First-principles data

cotunnite-type PbBr2 [Pnma]
functional: r2SCAN meta-GGA
lattice constant b: 4.743 Å
observed: a = 8.068, b = 4.767, c = 9.466 Å (on the paper's own axes)

marcasite-type RuAs2 [Pnnm]
functional: r2SCAN meta-GGA
lattice constant b: 6.204 Å
lattice constant c: 3.000 Å
observed: a = 5.428, b = 6.183, c = 2.969 Å (diffraction, on the paper's own axes)

TiOCl [Pmmn]
functional: r2SCAN meta-GGA
lattice constant b: 3.768 Å
lattice constant c: 8.305 Å
observed: b = 3.776 Å (295 K, powder X-ray Rietveld refinement, on the paper's own axes)

RbCuZrS3 [Cmcm]
functional: r2SCAN meta-GGA
lattice constant b: 14.745 Å
lattice constant c: 9.825 Å
observed: b = 14.621 Å (single crystal, 293 K, single-crystal X-ray diffraction, on the paper's own axes)